Computed values

orthorhombic ordered MnSe0.75Te0.25 (No. 25), -3.6% uniaxial strain along [100]; MACE-MPA-0 (machine-learned potential); V/N: 21 A^3/atom
hexagonal ordered InGa0.5Al0.5O3 (No. 187), +2.25% uniaxial strain along [0001], other dimensions held; DFT (PBEsol); average nearest-neighbor distance: 1.984 angstrom; shortest Al–neighbor distance in the first coordination shell: 1.900 angstrom; first-shell Al bond distance (max.): 1.908 angstrom
Li2PdH4 (I4/mmm); DFT (r2SCAN); G_Hill: 12.33 GPa; modulus of elasticity (Hill average): 32.74 GPa; elastic stiffness constant C11: 89.03 GPa; elastic stiffness constant C12: 5.87 GPa; elastic stiffness constant C13: 6.91 GPa
cubic NaBaZrBiO6 (No. 216), +1% biaxial strain in the (001) plane, other dimensions held; DFT (PBEsol) (remark: doubtful); me*: 0.34 m0
tetragonal Pb3GeS2Te2 (No. 123); MACE-MPA-0 (machine-learned potential); V/N: 30 A^3/atom
hexagonal ordered Si0.5Sn0.5 (No. 194); GFN1-xTB (tight binding); E − E(P-3m1): -127.0 meV/atom
monoclinic ordered CdSn0.5Si0.5N2 (No. 7); SevenNet-0 (machine-learned potential); ΔEf: -0.2 eV per atom
tetragonal La2Co3AuSi4 (No. 115); SevenNet-0 (machine-learned potential); V/N: 17 A^3/atom
Fe13Co3 (P4/mmm), +3% biaxial strain in the (001) plane; DFT (PBE); magnetization M: 2.4 μB/atom
CaCu5-type LaNi5 (P6/mmm), at 8 GPa; DFT (LDA) (remark: doubtful); V/N: 13 A^3/atom; vs experiment: LaNi5 (P6/mmm) at ambient pressure: volume = 14.42 Å³/atom (diffraction)
monoclinic HfZr2SnS8 (No. 12), +1.5% biaxial strain in the (001) plane; DFT (PBE); first-shell Sn bond distance (max.): 2.611 angstrom; strain component in the direction normal to (001): -0.731 %
rhombohedral SnCdTiTe4 (No. 160); DFT (LDA) (remark: doubtful: it includes the strain energy of another functional's geometry); ΔEf: -0.3 eV per atom